DFT results

compound; symmetry; system; method; elastic Debye temperature [K]; experiment
Tl4Rh6NbTi; Cmmm; -; GGA-PBEsol; 202.9; -
ordered Cd0.75Mg0.25Se; R3m; -; r²SCAN; 195.7; -
TaGe2; Pnma; on the lattice of MoGe2; GGA-PBEsol; 412.3; -
Cd2SiO4; Pbam; -; r²SCAN; 461.7; -
GaTi2C; R3m; -; GGA-PBEsol; 622.4; -
MoRuAl; P-6m2; -; r²SCAN; 404.6; -
IrTiGe; P-6m2; -; GGA-PBEsol; 364.6; IrTiGe (Pnma): Debye temperature = 399 K (polycrystal, calorimetric, T^3 term of low-temperature specific heat)
chalcopyrite AgAlS2; I-42d; -; PET-OMAD-S (machine-learned potential); 262.2; -
AlCuZr; Imma; -; r²SCAN; 472.0; -
CuScSe2; P3m1; -; GGA-PBEsol; 290.3; -
Ga2AlAsN2; C2221; -; PET-MAD-S 1.6 (machine-learned potential); 520.4; -
AgLaBaS3; Cmcm; -; GGA-PBEsol; 184.2; -
AlLa2Si2; Immm; -; HSE; 372.8; -
PtRhMnMg; F-43m; -; GGA-PBEsol; 361.0; -
AlCoIrTi; F-43m; -; GGA-PBEsol; 432.7; -
Rh5IrWTa; Amm2; -; r²SCAN; 437.7; -
Yb2O2Se; P-3m1; at 3 GPa; HSE; 379.6; -
Ir3FeTa2; Cmmm; -; r²SCAN; 375.6; -
Lu3CaSe4; Cmmm; -; optB88-vdW; 253.4; -
PdCa2H4; I4/mmm; -; r²SCAN; 409.0; -
BiAg3Rb2KSb; R3m; -; r²SCAN; 120.5; -
CoRh5; P4/mmm; -; GGA-PBEsol; 514.5; -
RuZr6Se; P-1; -; GGA-PBEsol; 249.0; -
NiAs-type SnAu; -; -; r²SCAN; 167.2; -